DFT results

According to DFT-HSE06, Cu$_3$GaTe$_2$I$_2$ [P-4m2, #115] has a computed direct band gap of 1.30 eV. According to DFT-r2SCAN, ZnBe(SeCN)$_4$ [P-4, #81] has a computed direct band gap of 3.76 eV. According to DFT-HSE06, LiInHPO$_3$ [C2, #5] has a computed direct band gap of 3.53 eV. At the DFT-r2SCAN level, BaSr$_2$Br$_5$Cl [P3m1, #156] shows a computed direct band gap of 5.18 eV. At the DFT-HSE06 level, CsBi2F7 [Cmm2] shows a computed direct band gap of 5.52 eV. At the DFT-HSE06 level, FeCo$_2$P$_6$ [Pnnm, #58] shows a computed direct band gap of 1.42 eV. At the DFT-HSE06 level, ThSeS [Pnma, #62] shows a computed direct band gap of 1.16 eV. At the DFT-HSE06 level, K$_4$H$_3$(OH) [Amm2, #38] shows a computed direct band gap of 4.34 eV. At the r2SCAN+rVV10 level, LiCaLaSe3 [Cmcm] shows a computed direct band gap of 2.13 eV. At the DFT-HSE06 level, CdBrCl [P3m1, #156] shows a computed direct band gap of 4.20 eV. According to DFT-r2SCAN, CsNbMoO6 [Ima2] has a computed direct band gap of 2.72 eV. At the DFT-HSE06 level, Pb$_5$Sb$_2$Te$_5$ [P3m1, #156] shows a computed direct band gap of 0.83 eV. According to DFT-HSE06, CaSnN2 [R-3m] has a computed direct band gap of 2.90 eV. As measured, it has a band gap of 2.3 eV (UV-vis diffuse reflectance). According to DFT-HSE06, Ho$_2$TiO$_5$ [Pnma, #62] (remark: 4f levels left out) has a computed direct band gap of 5.29 eV. At the DFT-HSE06 level, ordered CaSn$_{0.5}$Ge$_{0.5}$Te$_2$ [Cmc2$_1$, #36] shows a computed direct band gap of 1.05 eV. According to DFT-HSE06, GeO$_2$ [I4/mcm, #140] has a computed direct band gap of 4.66 eV. In the lab, GeO2 (rutile, P42/mnm) shows a band gap of 4.68 eV (10 K, optical absorption).